DFT results

crystal; space group; method; remark; result; measured
enargite-type copper thiophosphate; -; HSE06; -; ΔEf -0.4 eV per atom; -
Zr2TiN; Immm, No. 71; r2SCAN; -; "shear elastic modulus 78 GPa; Young's modulus E 199 GPa"; -
LuAuO2(20-21); P6_3/mmc, No. 194; r2SCAN; may be polar; surface formation energy 1.1 J/m2; -
Ti2V3C4; C2/m, No. 12; r2SCAN; -; incompressibility 231 GPa; -
KTa2Se4; Pm, No. 6; r²SCAN+rVV10; -; "charge-current spin polarization Pj (majority spin positive) 0.00 %; √⟨v_F²⟩ 2.23 10⁵ m/s; minimum directional plasma frequency 0.71 eV; bulk resistivity times mean free path, ρ0λ 84.4 10⁻¹⁶ Ω m²; resistivity–mean free path product along the most favorable axis 48.3 10⁻¹⁶ Ω m²; ρ × λ (worst-case axis) 153.8 10⁻¹⁶ Ω m²"; -
CdBeS2; Pna2_1, No. 33; r2SCAN; -; "a-axis lattice thermal conductivity at room temperature (r2SCAN, phonon BTE) 7.00 W/m-K; lattice thermal conductivity along the b axis at room temperature (BTE, r2SCAN) 8.37 W/m-K; c-axis κ_lat at room temperature from first-principles Boltzmann transport (r²SCAN) 7.70 W/m-K; mean free path above which phonons carry half of the heat at room temperature (Boltzmann transport, r²SCAN) 239.4 nm; mean κ_lat at room temperature with no phonon–isotope scattering (r2SCAN phonon BTE) 7.90 W/m-K; proportion of heat-carrying phonon scattering due to four-phonon interactions in an r2SCAN BTE calculation at room temperature 8.1 %"; -
Ba3P6O6N8; P-3, No. 147; DD-RSH-CAM with spin-orbit coupling; -; calculated DD-RSH-CAM minimum direct gap minus fundamental gap 0.00 eV; -
LaMg6In6; Immm, No. 71; phonons alone in r²SCAN, at 300 K; -; "electron MFP at room temperature (r²SCAN, incl. SOC correction if any) 9.1 nm; intrinsic (phonon-limited) resistivity ρe-ph at room temperature (r²SCAN plus SOC correction, if any) 24.23 μΩ cm"; -
ScNi4P2; P4_2/mnm, No. 136; r2SCAN; -; "shear elastic modulus 81 GPa; Young's modulus E 213 GPa"; -
rhombohedral bismuth ferrite; R3c, No. 161; r²SCAN+U; -; "shear elastic modulus 45 GPa; Young's modulus E 118 GPa"; -
Ba3Nb4O12; Im-3m, No. 229; r2SCAN; -; "mean free path above which phonons carry half of the heat at room temperature (Boltzmann transport, r²SCAN) 28.1 nm; proportion of heat-carrying phonon scattering due to four-phonon interactions in an r2SCAN BTE calculation at room temperature 3.6 %"; -
1T-molybdenum disulfide(0001); -; r²SCAN+rVV10; -; surface formation energy 0.2 J/m2; -
Th7Ir3; P6_3mc, No. 186; r2SCAN; -; incompressibility 80 GPa; -
ScSn2; I4_1/amd, No. 141; r2SCAN; -; cell volume per atom 24 Å³/atom; -
MnNbCl6; P-31c, No. 163; PBEsol+U, on the structure from r²SCAN+U; -; ε∞ 3.51; -
LiScGe2O6; P2_1/c, No. 14; r2SCAN; -; incompressibility 88 GPa; bulk modulus 85.6 GPa (single crystal, single-crystal X-ray diffraction in a diamond-anvil cell)
Y2FeCrO6; P2_1/c, No. 14; r2SCAN; -; magnetic moment 0.0 μB per atom; -
CaCo2O4; Pnma; r²SCAN+U; -; ΔEf -1.8 eV per atom; -
Pd2InO4; I4_1/a, No. 88; r2SCAN; -; incompressibility 165 GPa; -
TiVC2; R-3m; anisotropic Eliashberg theory in r²SCAN; -; anisotropic Eliashberg Tc (r2SCAN, with any spin-orbit correction) 6.0 K; -
Ti2NbSn; Fm-3m, No. 225; PBEsol; -; cell volume per atom 17 Å³/atom; -
Ca3Si2O7; Ima2; HSE06; -; calculated E_gap 6.4 eV; -
SrLaCuSi3; Fmmm, No. 69; r2SCAN; -; calculated E_gap 0.0 eV; -
Al2GeTe; I-42d; r2SCAN; -; highest principal lattice thermal conductivity (LTC) at room temperature from an r2SCAN phonon BTE calculation 22.91 W/m-K; -
Cu4ZrTe4; I-42m; r2SCAN; -; ΔEf -0.4 eV per atom; -
CsAlTiO4; Imm2, No. 44; HSE06; -; calculated direct band gap 5.84 eV; -
SrAg5; P6/mmm, No. 191; r2SCAN; -; incompressibility 70 GPa; -
Ba3ThSe7; Imm2, No. 44; perturbation theory (r²SCAN); -; AMSET input high-frequency relative permittivity 5.9; -
C15 Laves phase TaV2; -; r²SCAN+rVV10; -; cell volume per atom 15 Å³/atom; volume 15.29 Å³/atom (diffraction)
barium tritelluride(100); P-42_1m, No. 113; r²SCAN+rVV10; -; IP 5.3 eV; -
Zr2Zn(213); I4/mmm, No. 139; r2SCAN; -; work function φ 3.8 eV; -
CaTa4O11; P6_322, No. 182; r²SCAN+rVV10; -; "pressure coefficient of the mean refractive index -0.36 10⁻³ per GPa; largest stress-optical coefficient 22.82 per TPa; highest AO figure of merit for longitudinal acoustic waves 2.48 10⁻¹⁵ s³/kg; maximum Brillouin figure of merit n⁷p²/(ρv) 176 10⁻⁹ m² s/kg"; -